Simulation summary

When Pd1 Se3 Si1 (space group C2/m, No. 12) (+2% uniaxial strain along [100]) is calculated with rev-vdW-DF2, the calculated electronic band gap is 0.83 eV.
When C12H6N2O2S2 (space group P2_1/c, No. 14) (at 4 GPa) is calculated with HSE06+D3(BJ), the calculated electronic band gap is 1.42 eV.
We ran TPSSh on In3GaS4 (space group Cm) and found that its calculated electronic band gap is 1.58 eV.
When Bi2 Cd4 O1 (space group I4/mmm, No. 139) (on the lattice of Ca4Bi2O) is calculated with mBEEF, the calculated electronic band gap is 0.00 eV.
We ran DD-r²SCANH on Au2 Ca1 Se4 Si1 (space group I222, No. 23) and found that its calculated electronic band gap is 2.68 eV.
We ran LAK on Co1 Cu2 (space group P-3m1, No. 164) and found that its calculated electronic band gap is 0.00 eV.
We ran hybrid DFT (HSE06) on Bi2 Ca1 O6 Zr1 (space group R3, No. 146) and found that its calculated electronic band gap is 4.40 eV.
We ran MS1 on In1 O1 Sc2 (space group R-3m, No. 166) (at 3 GPa) and found that its calculated electronic band gap is 0.00 eV.
We ran DFT (PBEsol) on Hf1 Po1 (space group F-43m, No. 216) and found that its calculated electronic band gap is 0.00 eV.
Experiment gives YTaN2O (alloy, Pnma) a band gap of 2.1 eV (diffuse reflectance). We ran HSE12 on YTaN2O (space group P4mm) and found that its calculated electronic band gap is 2.68 eV.
We ran HSE06+D3(BJ) on S3 Se1 W2 (space group R3m, No. 160) and found that its calculated electronic band gap is 1.33 eV.
We ran B1WC on Cd2 Se3 Te1 Zn2 (space group C2, No. 5) (-0.5% biaxial strain in the (001) plane) and found that its calculated electronic band gap is 1.61 eV.
We ran HSE03 on Cd6Se5Te (space group P-3m1) and found that its calculated electronic band gap is 0.00 eV.
When Al1 K2 O6 Ta1 (space group Fm-3m, No. 225) (-4.5% uniaxial strain along [001]) is calculated with WC, the calculated electronic band gap is 0.00 eV.
We ran MGGAC on Cr2 Ti1 (space group Fd-3m, No. 227) (-2.4% uniaxial strain along [111]) and found that its calculated electronic band gap is 0.00 eV.
We ran hybrid DFT (HSE06) on lithium barium orthosilicate (Li2BaSiO4) (space group I-42m, No. 121) (-1% biaxial strain in the (100) plane) and found that its calculated electronic band gap is 6.46 eV.
When RhNiPt2Al4 (space group Imm2) (-0.8% uniaxial strain along [010]) is calculated with hybrid DFT (HSE06), the calculated electronic band gap is 0.00 eV.
When CoCuP (space group F-43m) (on the lattice of CoCuAs) is calculated with hybrid DFT (HSE06), the calculated electronic band gap is 0.00 eV.
When SeO2 (space group Pmc21) (+0.75% biaxial strain in the (100) plane) is calculated with TASK, the calculated electronic band gap is 4.68 eV.
When Al5 Co1 Ni4 (space group P3m1, No. 156) (-3.6% biaxial strain in the (0001) plane, other dimensions held) is calculated with hybrid DFT (HSE06), the calculated electronic band gap is 0.00 eV.
Experimentally, unstrained Nb3Sn (A15, Pm-3n) has a band gap of 0 eV (a metal, no gap). When cubic niobium-tin (+1.6% uniaxial strain along [001]) is calculated with MS-PBEl, the calculated electronic band gap is 0.00 eV.
We ran DFT-LDA on Ag1 Au2 Cu2 Pd3 (space group R3m, No. 160) and found that its calculated electronic band gap is 0.00 eV.
When CsMg2Hg2As3 (space group Pmmm) is calculated with B3LYP, the calculated electronic band gap is 0.91 eV.
We ran PBEsol+DMFT on MnAl2Ge (space group Cmcm) (-3% biaxial strain in the (010) plane) and found that its calculated electronic band gap is 0.00 eV.